LaAg$_{2}$Al$_{2}$ (P4/nmm) by DFT-r2SCAN -> compression modulus 83 GPa
Ruddlesden-Popper strontium orthotitanate (I4/mmm) by G0W0 with spin-orbit coupling -> theoretical energy band gap 4.01 eV [lab value: band gap 3.52 eV (powder, 295 K, diffuse reflectance)]
Mn$_{8}$Ge (0 1 0) surface (Fmmm) by DFT-r2SCAN (remark: on the Mn side of (010), next to Mn) -> r²SCAN co-adsorption energy of adjacent H$_{2}$O fragments -1.87 eV
Sc$_{2}$SiTe (R$\bar{3}$m) by RPA on RPBE's orbitals, for r²SCAN's lowest face -> RPA surface energy 0.80 J/m2
Dy$_{4}$CrGa$_{12}$ (Im$\bar{3}$m) by DFT-r2SCAN -> volume per atom 18.6 Å³/atom [lab value: volume 18.53 Å³/atom (295 K, diffraction)]
TaBeGa (C2/m) by DFT-r2SCAN -> magnetic moment per atom 0.00 μB/atom
ordered Mg$_{0.75}$Zn$_{0.25}$S (3 3 1) surface (P$\bar{4}$3m) by DFT-r2SCAN -> surface energy per unit area 0.82 J/m2
AgSbTe (Pnma) by DFT-r2SCAN -> volume per atom 33.3 Å³/atom
Ca2CuAg (Amm2) by DFT-PBEsol -> theoretical energy band gap 0.00 eV
Bi$_{2}$Mg$_{4}$O$_{9}$ (P$\bar{3}$c1) by DFT-HSE06 -> theoretical energy band gap 2.89 eV
Y$_{3}$MnAu$_{5}$ (R$\bar{3}$) by r²SCAN+rVV10 -> density ρ 11.58 g/cm3, decomposition energy ΔE$_{d}$ (compound minus competing phases) 19 meV atom⁻¹, atomization energy per atom 4.73 eV per atom, Fermi-level density of states 0.55 per eV per atom
Th2Mg3Cd (P63/mmc) by r²SCAN+rVV10 -> density ρ 7.06 g/cm3, decomposition energy ΔE$_{d}$ (compound minus competing phases) 5 meV atom⁻¹, atomization energy per atom 3.31 eV per atom, Fermi-level density of states 0.64 per eV per atom